[PBEsol] AlPbAsSe [P4/mmm]: V/N = 23.3 Å³/atom
[PBE] FeSbAs [Pmn2_1], (001) in-plane biaxial strain of -0.5%: V/N = 17.5 Å³/atom
[PBEsol] face-centered cubic ruthenium metal (remark: doubtful): V/N = 13.4 Å³/atom; vs measured: Ru (P63/mmc): volume 13.57 Å³/atom (diffraction)
[WC] Ni2Pt2GeSi3 [Pm]: V/N = 13.9 Å³/atom
[PBEsol] HfZr4N5 [I4/m], -1.5% uniaxial strain along [001]: V/N = 11.6 Å³/atom
[SevenNet-0 (machine-learned potential)] CuSnO3 (copper(II) stannate) [R-3]: V/N = 11.7 Å³/atom
[PET-OMat-S (machine-learned potential)] Sn4GeSi3 [R3m]: V/N = 28.3 Å³/atom
[MACE-MPA-0 (machine-learned potential)] Sn3Ge6Si [R3m], (0001) in-plane biaxial strain of +1%: V/N = 26.7 Å³/atom
[PBE] rock-salt strontium telluride, -2.4% axial strain in the [001] direction: V/N = 37.3 Å³/atom
[PBE+D3(BJ)] Re2Mo2S7Se [P3m1], (0001) in-plane biaxial strain of +4.5%: V/N = 18.4 Å³/atom
[PBEsol] Ag2CoSn intermetallic [P4/nmm]: V/N = 16.0 Å³/atom
[PBE] thallium scandium zirconium oxide TlScZr2O6 [Amm2]: V/N = 20.4 Å³/atom
[PBEsol] 2H delafossite silver aluminum oxide: V/N = 11.0 Å³/atom; vs measured: volume 11.09 Å³/atom (diffraction)
[PBEsol+U] CuAg3Cl4 [P-43m]: V/N = 23.8 Å³/atom
[EAM (force field)] Ag2Cu3 intermetallic [R-3m]: V/N = 14.4 Å³/atom
[PET-MAD-S 1.6 (machine-learned potential)] LiLaW2O8 (lithium lanthanum tungstate) [I-4]: V/N = 13.4 Å³/atom
[SevenNet-0 (machine-learned potential)] TiSnO2S [P4/mmm]: V/N = 15.0 Å³/atom
[PBE] cubic Laves phase Mn2Zr, spin polarization neglected: V/N = 14.3 Å³/atom
[PBEsol] Co2NiAl4 intermetallic [Cm]: V/N = 12.1 Å³/atom
[PET-OMAD-S (machine-learned potential)] cadmium mercury zinc selenide CdHgZn2Se4 [P3m1], (0001) in-plane biaxial strain of +3%: V/N = 26.3 Å³/atom
[PBEsol+U] CrF3 (chromium trifluoride) [R-3c], (0001) in-plane biaxial strain of +3.6%: V/N = 12.0 Å³/atom
[PBE] Ge3Si5 [Amm2], (100) in-plane biaxial strain of -2%: V/N = 21.0 Å³/atom
[PET-OMAD-S (machine-learned potential)] Ag3Li3PAs [P3m1], +0.5% axial strain in the [0001] direction: V/N = 16.4 Å³/atom
[rigid-ion Morse (force field)] MgNiTi2O6 [R3], -1% biaxial strain in the (0001) plane: V/N = 10.3 Å³/atom